Simulation summary

LDA gives Rh2CuAl (P4/mmm) an E_f of -0.51 eV/atom.
SG4 predicts that CsInTe2 (I-4m2) has an atomic volume of 38.9 Å^3/atom. As measured, CsInTe2 (C2/c) has a volume of 42.56 Å³/atom (293 K, diffraction).
r2SCAN gives ordered In0.25Ga0.75P0.75As0.25 (Amm2) an atomic volume of 22.2 Å^3/atom.
PET-OMat-S (machine-learned potential) gives Ba3Fe2PbO9 (P-3m1) (remark: not the ground state) a VRH shear modulus G of 66.41 GPa, an isotropic Young's modulus in the Voigt–Reuss–Hill (VRH) scheme of 164.6 GPa, a stiffness matrix element C11 of 196.2 GPa, a stiffness matrix element C12 of 61.97 GPa, a stiffness matrix element C13 of 58.37 GPa and a stiffness matrix element C33 of 198.0 GPa.
LDA gives Mg5CdTe6 (P31m) a computed direct band gap of 1.805 eV.
PBEsol gives V4Cu2CN (P-3m1) a lowest zone-center optical phonon frequency (negative if imaginary) of 68.18 cm-1, a phonon-limited in-plane resistivity ρab at room temperature of 47.81 micro-ohm cm, a ρc (phonon-limited, 300 K) of 32.17 micro-ohm cm, an electron-phonon coupling strength λ of 0.569 and an electronic mean free path at room temperature of 2.797 nm.
HSE06 predicts that In5Al3P8 (Cm) has an atomic volume of 23.6 Å^3/atom.
PBEsol gives Cd2Zn4Se3Te3 (P3m1) an E_f of -0.47 eV/atom.
r2SCAN gives MgInAlS4 (I-4) an ε∞ (isotropic average) of 4.466, a directionally averaged long-wavelength refractive index of 2.113 and a birefringence (ne − no) of 0.025.
r2SCAN predicts that TiPdNiGa (F-43m) (at the lattice parameters of TiPdNiAl) has a ⟨dNN⟩ of 2.618 Å and an average distance from the Ga site to its 8 nearest neighbors of 2.618 Å.
MACE-MPA-0 (machine-learned potential) predicts that ordered Ta0.25Nb0.75As0.5P0.5 (Cm) ((001) biaxial strain, ε = -1.2%) has an atomic volume of 16.2 Å^3/atom.
MS-B86bl gives TaMo2N3 (R32) a density of states N(E) averaged over approximately EF ± 0.2 eV of 0.505 states/eV per atom.